Calculated properties

Task: estimate the PBE+D4 result for beta-sodium disulfide.
Answer: computed smallest direct gap 1.183 eV

Task: estimate the MACE-MPA-0 (machine-learned potential) result for rock-salt ZnTe (Fm-3m).
Answer: volume 23.9 Å³/atom
As measured, ZnTe (F-43m) has a volume of 28.08 Å³/atom (diffraction).

Q: What does DFT (PBEsol) give for MnPtTe2 (Imm2, no. 44) ((001) biaxial strain, ε_∥ = +3.6%, ε_⊥ = 0)?
A: The mean distance to the nearest neighbour is 2.789 Å, the shortest distance from Mn to its first shell of neighbours is 2.750 Å and the longest distance from Mn to its first shell of neighbours is 2.936 Å.

Task: estimate the DFT (PBE) result for indium antimonide (Pmmn, no. 59).
Answer: density of states within about 0.4 eV of the Fermi level 0.565 states/eV per atom

Q: What does GFN1-xTB (tight binding) give for face-centered cubic platinum?
A: The elastic constant C11 is 196.9 GPa, the elastic constant C12 is 189.8 GPa and the elastic constant C44 is -15.74 GPa.
Experiment gives it a C11 of 347 GPa (cubic, single crystal, 298 K), a C12 of 251 GPa (fcc) and a C44 of 76.5 GPa (fcc).

Q: What does DFT (PBE) give for BaSrHfSnO6 (P4/n, no. 85)?
A: The volume is 14.3 Å³/atom.

Task: estimate the rigid-ion Morse (force field) result for lithium nickel silicate (Fmm2, no. 42) (remark: doubtful: it relaxed to a cell whose proportions differ from the given one's by over 8%).
Answer: volume 10.3 Å³/atom

Task: estimate the DFT (PBE) result for R8 germanium.
Answer: volume 21.6 Å³/atom
Experiment gives Ge (Fd-3m) a volume of 22.63 Å³/atom (diffraction).

Q: What does DFT (PBE) give for C54 TiSi2 (Fddd) (+1% biaxial strain in the (001) plane)?
A: The density of states within about 0.2 eV of the Fermi level is 0.372 states/eV per atom, the energy relative to the unstrained cell is 2.311 meV/atom and the mean in-plane stress, positive in tension is 3.115 GPa.

Task: estimate the DFT (PBE) result for RbYCr2O6 (P4/mmm, no. 123) (non-spin-polarized).
Answer: density of states within about 0.4 eV of the Fermi level 0.637 states/eV per atom and energy relative to the ferromagnetic start 340.1 meV per Cr atom

Q: What does PET-MAD-S 1.6+D3(BJ) (machine-learned potential) give for InGaPAs (Pmm2, no. 25) ((100)-plane biaxial strain: +1%)?
A: The lowest optical phonon at the zone centre (negative if imaginary) is 75.04 cm⁻¹.

Task: estimate the HSE06@PBE result for a freestanding sheet of indium monosulfide.
Answer: computed band gap 2.42 eV